How well do first-principles methods describe La3Si2O8Cl (C2/c)?

### Volume
| source | value | notes |
|---|---|---|
| DFT (r2SCAN) | 14.86 Å³/atom | calculated |
| experiment | 14.80 Å³/atom | diffraction |